[GW (G₀W₀@PBEsol)] zinc-blende GeC in F-43m: calculated band gap Eg = 2.32 eV
[HSE06@PBE] trigonal SnHfC2 in P3m1, #156: calculated band gap Eg = 1.38 eV
[HSE06@PBE] tetragonal In2ZnSe4 in I-4, #82, (001)-plane biaxial strain: +2%, cell clamped out of plane: calculated band gap Eg = 1.68 eV [measured: unstrained In2ZnSe4 (defect chalcopyrite, I-4): band gap 1.82 eV (photoelectric)]
[HSEsol] monoclinic ZnSc2SiO6 in P21/c, #14, shear strain of +2.25% between the [100] and [010] directions: calculated band gap Eg = 6.23 eV
[DFT (r2SCAN)] orthorhombic MoW in Ama2, #40, +2.4% uniaxial deformation along [010]: calculated band gap Eg = 0.00 eV
[DFT (PBE)] tetragonal GeZrO4 in P4/nbm, #125: calculated band gap Eg = 3.47 eV
[LDA (VWN)] Sn2S3Se in P3m1: calculated band gap Eg = 0.67 eV
[GFN1-xTB (tight binding)] monoclinic GeSi2N4 in Cc, #9: calculated band gap Eg = 3.54 eV
[r2SCAN+rVV10] Ti2SiTe6 in C2/m: calculated band gap Eg = 0.00 eV
[DFT (PBE)] monoclinic Ti3HfO8 in P2/m, #10: calculated band gap Eg = 1.94 eV
[HSEsol] rutile-type SiO2: calculated band gap Eg = 7.15 eV [measured: optical gap 8.75 eV (single crystal, 290 K, optical absorption threshold)]
[DFT (PBE)] rhombohedral ZrHfC2 in R-3m, #166, -1.2% biaxial strain parallel to (0001): calculated band gap Eg = 0.00 eV
[r2SCANh] hexagonal SnMgSSe in P-6m2, #187, at 6 gigapascals: calculated band gap Eg = 0.00 eV
[HSE06@PBE] BaGeO3 in Amm2, on the lattice of BaSiO3: calculated band gap Eg = 3.87 eV
[HSE06@PBE] trigonal Pb2SiGeN4 in P3m1, #156, +1% biaxial strain parallel to (0001): calculated band gap Eg = 1.50 eV
[rev-vdW-DF2] tetragonal IrLaGe3 in I4mm, #107: calculated band gap Eg = 0.00 eV [measured: band gap 0 eV (a metal, no gap)]